Computed values

| Compound | Space group | Case | Theory | Remark | Result | expt. |
|---|---|---|---|---|---|---|
| Al4Se4BrClI2 | P1 | - | rev-vdW-DF2 | doubtful: it relaxed to a cell whose proportions differ from the given one's by over 8% | calculated lowest direct band-gap energy E_dir 1.881 eV | - |
| Zr6RuRh | I4/mmm | - | r2SCAN+SOC | - | cell volume per atom 20 Å3/atom | - |
| Zn2Hg3S5 | Cm | - | Stillinger-Weber (force field) | - | cell volume per atom 23 Å3/atom | - |
| tetragonal CHN | - | under 1 GPa pressure | r2SCAN+D3(BJ) | - | cell volume per atom 12 Å3/atom | - |
| PbAlTi4C2 | P-6m2 | - | LAK | - | cell volume per atom 15 Å3/atom | - |
| Ga2Al2STe5 | Cm | - | SevenNet-l3i5 (machine-learned potential) | - | lowest zone-center optical phonon frequency (negative if imaginary) 19.91 1/cm | - |
| 1T-platinum(IV) sulfide | P-3m1 | +3% biaxial strain parallel to (10-10) | LDA | - | cell volume per atom 17 Å3/atom | unstrained PtS2 (P-3m1): volume 18.26 Å³/atom (diffraction) |
| ZrSrBaS4 | P21/m | - | HSE06 | - | calculated lowest direct band-gap energy E_dir 3.326 eV | - |
| Ni4S | I-42m | in the unit cell of Pd4S | PBEsol | - | average nearest-neighbor distance 2.221 angstrom; average distance from the Ni site to its 2 nearest neighbors 2.345 angstrom | - |
| Al2GaAs3 | P3m1 | +3.6% biaxial strain parallel to (0001) | PET-OMat-S+D3(BJ) (machine-learned potential) | - | energy relative to the unstrained structure 27.82 meV per atom; mean in-plane stress σ_∥ (positive = tensile) 5.132 GPa | - |
| In3AlN4 | Amm2 | - | r2SCAN | - | calculated band-gap energy 0.7 eV | - |
| Ba4Ti3O10 | I4/mmm | - | r2SCAN | - | m_e* 0.70 m_0 | - |